In(NH3)3Cl3 (P-1): calculated and measured properties

Volume: calculated: r2SCAN+rVV10 11.59 Å³/atom | lab: 12.14 Å³/atom (293 K, diffraction)